DFT results

an ordered Ta0.5Nb0.5Ga3(110) slab in Cmme, orthorhombic (film 4.6 angstroms in thickness) was studied in PBE, where its mean nearest-neighbour distance equals 2.597 angstrom, its film thickness measured between the outermost atomic centers equals 3.184 angstrom and its minimum atomic pair distance r_min equals 2.492 angstrom. A freestanding sheet of TaMoS4 in Pm, monoclinic (1-layer-thick film) was studied in LDA (remark: doubtful: it includes the strain energy of another functional's geometry), where its formation energy equals -1.10 eV per atom. an ordered In0.5Al0.5Sb(11-20) slab in R3m, rhombohedral (film 6.8 angstroms in thickness) was studied in PBE, where its mean nearest-neighbour distance equals 2.735 angstrom, its film thickness measured between the outermost atomic centers equals 5.252 angstrom and its minimum atomic pair distance r_min equals 2.679 angstrom. Substitutional As on the Te site (site 1 of 2) in Mg3STe2 in P3m1, trigonal (1 out of 8) was studied in PBE0, where its computed largest energy gap near the Fermi level equals 2.217 eV and its computed highest occupied to lowest unoccupied eigenvalue gap equals 0.000 eV. Within r2SCAN, Zn2CdHg3S3Te3 in Cm, monoclinic is found to have a formation energy of -0.42 eV per atom. Within PBE+D3, the (001) surface of rock-salt RbCl in Fm-3m (9.8 Å film) is found to have an electron affinity (EA) of 1.21 eV. In experiments on RbCl (Fm-3m), the electron affinity is 0.5 eV (film, photoelectric yield with synchrotron radiation). Cd5HgS3Te3 in Pm, monoclinic was studied in PBE, where its cell length a equals 7.676 angstrom, its b-axis length equals 4.454 angstrom and its c-axis lattice parameter equals 10.86 angstrom. Y2Sc2Si2O9F in P1, triclinic (intermediate pair configuration) was studied in HSE03, where its computed largest energy gap near the Fermi level equals 4.966 eV, its computed highest occupied to lowest unoccupied eigenvalue gap equals 0.508 eV, its cell spin magnetic moment equals 2 Bohr magnetons and its highest spin magnetic moment among all atomic sites equals 0.365 Bohr magnetons.